DFT results

Crystal & Space group & System & Theory & Remark & Result & lab value \\
\hline
Mn2SSe & P-6m2, no. 187 & +2% uniaxial deformation along [1-100] & PBE & doubtful & electronic DOS in a window of about ±0.2 eV centered on the Fermi energy 0.178 states/eV per atom; average Fermi velocity 2.912 10⁵ m/s & - \\
TmCo3Ag2 & P6/mmm & - & PBEsol & - & crystal density 9.992 g/cc; mean distance to the closest neighbouring atom 2.593 Å; lattice parameter a 4.986 Å; c 4.334 Å; ⟨dNN⟩ (Tm site, 18-fold coordination) 3.162 Å & - \\
TiZrHfPb3O9 & P3m1, no. 156 & under biaxial strain of +2% in the (0001) plane & r²SCAN & doubtful & maximum distance from Ti to its first-shell neighbors 2.105 Å & - \\
Mo2SeTe3 & - & 2D sheet & PBE & - & lattice parameter a 3.494 Å; lattice constant b 6.045 Å; mean distance to the closest neighbouring atom 2.641 Å; vertical distance between the top and bottom atoms 3.697 Å & - \\
cubic perovskite AlBiO3 & Pm-3m, no. 221 & at a pressure of 6 GPa & HSE06@PBE & - & calculated Eg 3.1 eV & - \\
lead tin sulfide PbSn4S5 & I4/mmm, no. 139 & under biaxial strain of +0.8% in the (001) plane & WC & - & total energy per atom referenced to zero strain 1.639 meV atom⁻¹; mean biaxial stress (tension positive) 1.284 GPa & - \\
potassium lanthanum ruthenium oxide KLaRu2O6 & P4/mmm, no. 123 & under biaxial strain of -1% in the (100) plane & PBEsol & doubtful & max. atomic spin moment ms 0.000 Bohr magnetons & - \\
Hf3NbC4 & Pm-3m & - & MACE-MPA-0 (machine-learned potential) & without LO-TO splitting & highest phonon wavenumber at q = 0 (without LO–TO splitting) 591 cm-1 & - \\
KO4Cl & I41/a, no. 88 & - & PBEsol & - & V/N 15 Å³ per atom & KO4Cl (Pnma): volume = 14.80 Å³/atom (120 K, diffraction) \\
barium lead tin oxide BaPbSn2O6 & P4/mmm, no. 123 & +1% [001] uniaxial strain, lateral dimensions fixed & WC & doubtful & hole effective mass (harmonic mean over directions) 1.512 m₀ & - \\
Li2TeO3 & Cmm2, no. 35 & - & PBE+D4 & doubtful: it includes the strain energy of another functional's geometry & formation enthalpy -1.5 eV per atom & - \\
Sb2STe2 & - & 2D sheet & r²SCAN & - & lattice parameter a 4.135 Å; lattice constant b 15.09 Å; mean distance to the closest neighbouring atom 2.686 Å; vertical distance between the top and bottom atoms 7.323 Å; shortest S nearest-neighbour distance 2.451 Å; maximum distance from S to its first-shell neighbors 2.451 Å & - \\
sodium lithium tin arsenide NaLiSn4As4 & P2/m, no. 10 & under biaxial strain of -0.8% in the (001) plane & r²SCAN & - & electronic DOS in a window of about ±0.2 eV centered on the Fermi energy 0.257 states/eV per atom; total energy per atom referenced to zero strain 1.197 meV atom⁻¹; mean biaxial stress (tension positive) -1.001 GPa & - \\
indium aluminum nitride In2AlN3 & P-3m1, no. 164 & at a pressure of 8 GPa & HSE06@PBE & - & calculated minimum direct band gap 2.486 eV & - \\
Zn3SeTe2 & Imm2, no. 44 & - & PBEsol & - & crystal density 5.643 g/cc; mean distance to the closest neighbouring atom 2.508 Å; lattice parameter a 4.198 Å; lattice constant b 12.58 Å; c 5.910 Å; ⟨dNN⟩ (Zn site, 4-fold coordination) 2.568 Å & - \\
magnesium manganese selenide MgMnSe2 & P-4m2, no. 115 & at a pressure of 1 GPa & r²SCAN & - & magnetic moment 0.0 μB/atom & - \\
C & Fd-3m, no. 227 & under biaxial strain of -0.5% in the (001) plane & GW (G0W0 from PBE) & - & calculated Eg 5.5 eV & unstrained C (diamond, Fd-3m): band gap = 5.47 eV \\
lead zirconium ruthenium oxide Pb2ZrRuO6 & Pmm2, no. 25 & - & PBE & - & crystal density 8.396 g/cc; mean distance to the closest neighbouring atom 2.113 Å; lattice parameter a 4.089 Å; lattice constant b 8.220 Å; c 4.135 Å; ⟨dNN⟩ (Ru site, 6-fold coordination) 2.040 Å & - \\
copper selenide Cu2Se & Pn-3m, no. 224 & - & LDA & - & elastic modulus C11 69.66 GPa; elastic modulus C12 67.10 GPa; elastic modulus C44 -2.20 GPa & - \\
MnFe2Pd4Pt5 & Pmm2 & +1% uniaxial strain along [010] & CHGNet 0.3.0 (machine-learned potential) & - & total energy per atom referenced to zero strain 0.228 meV atom⁻¹; uniaxial normal stress (compression negative) 0.406 GPa & - \\
HfSr2GeO6 & Fm-3m, no. 225 & - & r2SCAN+D3(BJ)-ATM & without LO-TO splitting & highest phonon wavenumber at q = 0 (without LO–TO splitting) 858 cm-1 & - \\
hafnium zirconium titanium oxide HfZr2TiO8 & C222, no. 21 & -1% uniaxial deformation along [100] & r²SCAN & - & lattice parameter a 5.519 Å; lattice constant b 10.45 Å; c 5.609 Å; crystal density 5.512 g/cc; mean distance to the closest neighbouring atom 2.009 Å; shortest Hf nearest-neighbour distance 2.067 Å & - \\
half-Heusler BiCuMg & - & - & SevenNet-0 (machine-learned potential) & - & lowest zone-centre optic mode frequency (negative when imaginary) 116.8 cm-1 & - \\
monoclinic HfO2 & P21/c & - & PBEsol & - & isotropic shear modulus μ (Hill approximation) 100.5 GPa; E_Hill 257.7 GPa; Poisson's ratio (Voigt–Reuss–Hill average) 0.281; speed of sound (longitudinal, polycrystalline) 5.693 km/s; aggregate shear-wave velocity VS 3.140 km/s & shear modulus = 109.2 GPa (powder, sonic resonance at room temperature), Young's modulus = 240 GPa (monoclinic, 298 K); HfO2 (phase not stated): Poisson's ratio = 0.2 \\
tin antimonide SnSb & P4/mmm, no. 123 & - & PBE & - & lattice parameter a 3.087 Å; c 6.231 Å; crystal density 6.727 g/cc; mean distance to the closest neighbouring atom 3.087 Å; shortest Sb nearest-neighbour distance 3.087 Å; maximum distance from Sb to its first-shell neighbors 3.115 Å & SnSb (B1, Fm-3m): density = 6.94 g/cm³ \\
thallium scandium fluoride TlScF4 & P4/mmm, no. 123 & - & r²SCAN & - & calculated minimum direct band gap 4.939 eV & - \\
fluorite-type Al2Pt & - & - & r2SCAN+SOC & - & calculated Eg 0.0 eV & band gap = 0 eV (a metal, no gap) \\
strontium lanthanum copper oxide SrLaCuO4 & Cmcm, no. 63 & - & PBEsol & - & electronic DOS in a window of about ±0.4 eV centered on the Fermi energy 0.252 states/eV per atom; total energy with respect to the I4mm-ordered phase 3.700 meV atom⁻¹ & - \\
barium copper titanium oxide BaCuTiO4 & I4mm, no. 107 & at a pressure of 8 GPa & PBEsol & doubtful & electronic DOS in a window of about ±0.2 eV centered on the Fermi energy 0.089 states/eV per atom & - \\
ZnMg2STe2 & P3m1, no. 156 & - & MACE-MPA-0 (machine-learned potential) & - & V/N 30 Å³ per atom & - \\
Ge7Si9 & Pm, no. 6 & under biaxial strain of -2.4% in the (010) plane & PBEsol & doubtful & total energy per atom referenced to zero strain 14.40 meV atom⁻¹ & - \\
In2PAs & P-4m2, no. 115 & under biaxial strain of +2.25% in the (001) plane & PBEsol & - & V/N 27 Å³ per atom & - \\